Lattice constant a: calculated and measured

scheelite-type NaTcO4
- calculated, PBEsol: 5.328 Å
- lab: 5.339 Å (scheelite, X-ray diffraction)
- lab: 5.34 Å (scheelite type)

LiTaO3 (R-3c)
- calculated, PBE: 5.224 Å
- calculated, LDA: 5.109 Å
- calculated, PBEsol: 5.183 Å
- calculated, r²SCAN: 5.187 Å
- calculated, HSE06: 5.173 Å
- lab: 5.22 Å (trigonal)

Nb2CAs MAX phase (P63/mmc)
- calculated, PBE0: 3.317 Å
- calculated, PBEsol: 3.301 Å
- calculated, LDA: 3.282 Å
- calculated, HSE06: 3.315 Å
- calculated, r²SCAN: 3.344 Å
- lab: 3.31 Å (MAX phase)
- lab: 3.324 Å (powder, X-ray diffraction)
- lab: 3.322 Å (293 K, powder XRD)

Mg3Au (P-3c1)
- calculated, PBE: 8.109 Å
- lab: 8.04 Å (diffraction)
- lab: 8.072 Å (diffraction)

Li2TiGeO5 (P4/nmm)
- calculated, PBE0: 6.591 Å
- calculated, r²SCAN: 6.603 Å
- calculated, PBE: 6.653 Å
- calculated, HSE06: 6.591 Å
- calculated, PBEsol: 6.608 Å
- lab: 6.611 Å (X-ray powder diffraction)

ZrFe2Zn20 (Fd-3m)
- calculated, r²SCAN: 13.73 Å
- lab: 13.941 Å (polycrystal, powder X-ray diffraction)

SrTiN2 (P4/nmm)
- calculated, r²SCAN: 3.884 Å
- calculated, PBEsol: 3.855 Å
- calculated, PBE: 3.898 Å
- calculated, HSE06: 3.866 Å
- lab: 3.88 Å (powder X-ray diffraction)

Ce3TiSb5 (P63/mcm)
- calculated, PBEsol: 9.191 Å
- lab: 9.428 Å (295 K, diffraction)
- lab: 9.425 Å (295 K, powder X-ray diffraction)

3R-Nb2CS2
- calculated, r²SCAN+D3(BJ): 3.277 Å
- calculated, PBE+D3(BJ): 3.251 Å
- lab: 3.274 Å (diffraction)

H4Pb2CuO4Cl2 (P4mm)
- calculated, r²SCAN: 5.871 Å
- calculated, PBEsol: 5.823 Å
- calculated, HSE06: 5.897 Å
- lab: 5.869 Å (diaboleite, X-ray powder diffraction)
- lab: 5.87 Å (diaboleite)

LuCo4B (P6/mmm)
- calculated, PBEsol: 4.87 Å
- calculated, PBE: 4.95 Å
- lab: 4.95 Å (CeCo4B type, 298 K)

SrPtGe3 (I4mm)
- calculated, r²SCAN: 4.514 Å
- calculated, PBEsol: 4.485 Å
- lab: 4.486 Å (BaNiSn3 type, powder, X-ray Rietveld refinement)

LiCu3TiS4 (P-43m)
- calculated, LDA: 5.349 Å
- calculated, PBE: 5.514 Å
- calculated, r²SCAN: 5.475 Å
- calculated, PBEsol: 5.419 Å
- calculated, HSE06: 5.519 Å
- lab: 5.506 Å (single crystal, 293 K, single-crystal X-ray diffraction)

Cs2NaScF6 (Fm-3m)
- calculated, LDA: 8.584 Å
- lab: 8.853 Å (cubic, perovskite-related)

YTiSi (P4/nmm)
- calculated, PBEsol: 3.993 Å
- calculated, PBE: 4.037 Å
- calculated, r²SCAN: 4.043 Å
- lab: 4.029 Å (powder X-ray diffraction)

alpha-Li7VN4
- calculated, r²SCAN: 6.708 Å
- calculated, PBEsol: 6.694 Å
- lab: 6.758 Å (diffraction)